Computed values

Within rMS-RPBEl, Mo₄Pd₃Pt₅ [C2] (remark: doubtful: it includes the strain energy of another functional's geometry) is found to have a ΔH_mix relative to MoPt₂ (Immm) and MoPd₂ (Immm) of -17.90 meV atom⁻¹. Within r²SCAN+D3(BJ), a sheet of Sb3Se4 [C2/m] (1 layer) is found to have a ΔEf of -0.14 eV atom⁻¹. The (101) surface of MgHf2Ir3 [P4/mmm] (12.0 Å film) was studied in HSEsol, where its calculated energy gap equals 0.00 eV. C substituting for N (4-fold site) in LiCaMgSiN3 [C2/m] (1 in 12) was studied in HSE06, where its calculated widest gap in the density of states around EF equals 2.221 eV, its calculated HOMO-LUMO energy gap ΔEHL equals 1.519 eV, its net μ_spin per cell equals 1 μB and its maximum local spin moment equals 0.386 μB. Measurements on LiCaMgSiN3 (C2/m) find a band gap of 4.6 eV (powder, doped, UV/vis reflectance edge). Within r²SCAN, the (110) face of TaAu₅ [P4/mmm] (8.2 Å film) is found to have an E_vac − EF of 4.83 eV. Within PBEsol, In₄GaAs₄Sb [Cm] is found to have a bulk elastic modulus of 54 GPa. Mn substituting for Ti in D022 TiAl3 [I4/mmm] (1 in 9) was studied in PBEsol, where its mean density of states in a window of roughly ±0.4 eV centred on EF equals 0.460 states/eV per atom, its degree of spin polarisation around EF equals 3.44 % and its maximum local spin moment equals 1.942 μB. Within HSE06, cotunnite (PbCl2) [Pnma] is found to have a calculated widest gap in the density of states around EF of 4.867 eV and a calculated HOMO-LUMO energy gap ΔEHL of 4.867 eV. As measured, it has a band gap of 4.88 eV (orthorhombic, 298 K). A neutral missing Mg atom (VMg) in Mg₂PdZn₅ [I4/mmm] (32-atom cell, from the pure elements) was studied in r²SCAN, where its formation energy equals 0.92 eV. RuCo₂NiAl₄ [C2] was studied in PBEsol+DMFT, where its highest long-lived on-site d-electron moment in the paramagnetic (PM) phase equals 0.234 μB and its max. instantaneous d moment equals 1.347 μB. Neutral Ti on the Al site (TiAl) in TiAlN₂ [I-42d] (32-atom cell) was studied in rMS-RPBEl, where its mean density of states in a window of roughly ±0.4 eV centred on EF equals 0.399 states/eV per atom. The (11-20) face of IrCo₂Ni [P-6m2] (7.8 Å film) was studied in HSE03 (remark: doubtful: it includes the strain energy of another functional's geometry), where its surface energy equals 1.99 J/m2. Substitutional Al on the Ni site (AlNi) in La₂NiPtO₆ [C2/m] (1 in 4) was studied in HSE06 (remark: not the ground state; doubtful: the k-mesh, or the interpolation on it, may be too coarse), where its calculated HOMO-LUMO energy gap ΔEHL equals 0.184 eV. Within SCAN+rVV10, MnPtS₄ [P2/m] is found to have a net magnetization of 0.50 μB/atom. Within MACE-MPA-0 (machine-learned potential), linzhiite (iron disilicide) is found to have a volume per atom of 12.6 Å3/atom. In the lab, FeSi2 (P4/mmm) shows a volume of 12.47 Å³/atom (diffraction). Neutral Mg on the Al site (MgAl) in MgAu₈Al₂ [P-1] (33-atom cell) was studied in r²SCAN, where its mean density of states in a window of roughly ±0.4 eV centred on EF equals 0.242 states/eV per atom. Within HISS, the (100) face of Al₆PAs₅ [C2] (12.0 Å film) (remark: doubtful: it includes the strain energy of another functional's geometry) is found to have a surface energy of 0.90 J/m2. Ni₆AlCu [C2/m] was studied in HSE06, where its net magnetization equals 0.53 μB/atom. Within r²SCAN, a neutral missing Hf atom (VHf) in SrHfZr₂N₄ [R3m] (32-atom cell, from the pure elements) is found to have a formation energy of 4.82 eV. Neutral Sb on the P site (SbP) (site 2 of 7) in In₈P₇Sb [R3m] (48-atom cell, from the pure elements) was studied in PBEsol+D3 (remark: doubtful: it includes the strain energy of another functional's geometry), where its formation energy equals 0.36 eV. Within MS-B86bl, Co₂PtCu₂ [Immm] is found to have a net magnetization of 0.77 μB/atom. The (101) surface of Sr4SnP [P4/mmm] (17.4 Å film) was studied in SevenNet-0 (machine-learned potential), where its surface energy equals 0.27 J/m2. A film with its surfaces parallel to the (100) planes of Pd₇In (about 8 Å thick, with Cd for the outermost In) was studied in HISS, where its calculated energy gap equals 0.00 eV. Within HSE06, the (001) face of IrRh₈ [I4/mmm] (5.7 Å film) is found to have a calculated energy gap of 0.00 eV.